Within DD-PBE0, HfTiSi2O8 (C222) (-2.25% uniaxial strain along [010], other dimensions held) is found to have a computed E_gap of 4.80 eV. Within DFT-r2SCAN, AsAuBa₂ (Fm-3m) is found to have a computed E_gap of 0.83 eV. GaHfPt₂ (P6₃/mmc) was studied in HSEsol, where its computed E_gap equals 0.00 eV. Cd₂Mg₂SeTe₃ (P3m1) ([1-100]–[11-20] shear strain: +3%) was studied in DFT-r2SCAN, where its computed E_gap equals 1.67 eV. Within DFT-HSE06, Br₄GeK₂ (C2/m) (under biaxial strain of +1% in the (001) plane, other dimensions fixed) is found to have a computed E_gap of 3.10 eV. Within HSEsol, GdSnN (P4/nmm) (at 1 GPa) is found to have a computed E_gap of 0.00 eV. Ba₂O₆SnTi (Fm-3m) was studied in HISS, where its computed E_gap equals 5.59 eV. In the lab, O2Pb (P42/mnm) shows an optical gap of 1.7 eV (β). Within HSE12s, β-O₂Pb is found to have a computed E_gap of 0.68 eV. Measurements on MgGeO3 (Pbca) find an optical gap of 5.68 eV (polycrystal, 295 K, diffuse reflectance). Within GW (G₀W₀@r2SCAN), MgGeO3 (C2/m) is found to have a computed E_gap of 5.68 eV. Within PBEsol+D3, Al₅InSb₆ (R3) is found to have a computed E_gap of 0.90 eV. BiIrTi₆ (Pm-3) was studied in DFT-r2SCAN, where its computed E_gap equals 0.00 eV. Experimentally, In2Se4Zn (I-42m) has a band gap of 1.82 eV (film, 293 K, optical absorption). defect stannite In₂Se₄Zn (I-42m) was studied in RS-DDH, where its computed E_gap equals 1.84 eV. Within GLLB-SC, AgAlS₄Sn (I-4) is found to have a computed E_gap of 3.17 eV. Within DD-RSH-CAM, Be₃CdS₃Se (Pmm2) (+1.5% axial strain in the [100] direction) is found to have a computed E_gap of 4.15 eV. MgZnSSe (Pmm2) was studied in HSE12, where its computed E_gap equals 3.52 eV. Within DFT-PBEsol, CdHgSTe (Cm) ([010]–[001] shear strain: +2.4%) is found to have a computed E_gap of 0.00 eV. Within HSE12s, CuHfPdSn (F-43m) is found to have a computed E_gap of 0.00 eV. Within DD-r2SCANH+SOC, CdZn3Te2Se2 (Amm2) is found to have a computed E_gap of 1.69 eV. Al₉Ni₂Ti (P-1) was studied in DFT-PBEsol, where its computed E_gap equals 0.00 eV. In experiments on GeZr (Pnma), the band gap is 0 eV (metallic, no gap). GeZr (Cmcm) was studied in HSE12, where its computed E_gap equals 0.00 eV. AlC₂W₂ (Immm) was studied in DFT-HSE06, where its computed E_gap equals 0.00 eV. Within r2SCAN0, MgHg2ZnTe4 (Pmm2) (on the lattice of CdHg2ZnTe4) is found to have a computed E_gap of 2.00 eV. Br₂Cl₃Fr₂Na₃ (Cm) was studied in DFT-PBEsol, where its computed E_gap equals 4.03 eV. Within DFT-HSE06, BCa₂Co₂Si (Immm) (biaxially strained by -3% in the (100) plane) is found to have a computed E_gap of 0.00 eV.